Calculated properties

Crystal & Symmetry & Method & V/N [Å^3/atom] & measured \\
\hline
NaScCl$_{4}$ & Pbcn & HSE06 hybrid DFT & 26.4 & volume 25.52 Å³/atom (diffraction) \\
arsenic(III) selenide & R$\bar{3}$m & HSE06+D3 & 21.6 & As2Se3 (P21/c): volume 25.62 Å³/atom (diffraction) \\
In7Te10 & R32 & HSE06 hybrid DFT & 38.3 & volume 35.52 Å³/atom (diffraction) \\
Ba$_5$CdZn$_2$ & I4/mcm & r²SCAN+rVV10 & 41.5 & - \\
Ba$_4$P$_4$Si & P$\bar{4}$3n & HSE06 hybrid DFT & 30.8 & - \\
La4Te3S & Pm-3m & r²SCAN+rVV10 & 31.9 & - \\
Ti4O5 & I4/m & r²SCAN+rVV10 & 9.9 & - \\
ferroelectric orthorhombic hafnium dioxide & - & r2SCAN meta-GGA & 11.1 & HfO2 (P21/c): volume 11.53 Å³/atom (diffraction) \\
LaSc2S4 & Cmcm & r2SCAN meta-GGA & 21.3 & - \\
InSb2Te & P-3m1 & DFT-LDA & 31.7 & - \\
Cu(NH$_3$)$_2$(C$_2$N$_3$)$_2$ & P2$_1$/c & r²SCAN+rVV10 & 10.8 & volume 11.93 Å³/atom (298 K, diffraction) \\
Si2Te & Cmcm & HSE06 hybrid DFT & 27.2 & - \\